First-principles data

formula  space group  functional  remark  result  experiment
TeO2  Fdd2  r²SCAN  -  frequency of the lowest Γ-point optical mode (negative values denote imaginary frequencies) 141.5 cm⁻¹; average electronic part of the relative permittivity 4.396; polarization-averaged long-wavelength refractive index 2.097  TeO2 (P41212): refractive index = 2.35; TeO2 (alpha, tetragonal paratellurite, P41212): electronic permittivity = 5.38 (single crystal, along c, 300 K, FT-IR reflectance)
Ti2Ta4C3  P31m  SevenNet-l3i5 (machine-learned potential)  -  frequency of the lowest Γ-point optical mode (negative values denote imaginary frequencies) 126.7 cm⁻¹  -
Zr2Hf2Se3S2Te3  Pm  HSE06+D3(BJ)  doubtful: the cell and its end members may not have kept one structure  ΔE_mix vs. Pm Hf2Zr2S5Te3 and Pm Hf2Zr2Se5Te3 2.981 meV atom⁻¹  -
KRbMg3GeP4  P2  evGW@r²SCAN  -  theoretical E_g 2.33 eV  -